* cubic GaMo<sub>4</sub>S<sub>8</sub> (F-43m, no. 216): PBE length of lattice vector a 9.818 Å; vs experiment: a = 9.74 Å (diffraction)
* thenardite-type Cd<sub>2</sub>SiO<sub>4</sub>: LAK C33 280 GPa, C44 22.8 GPa, C66 42.6 GPa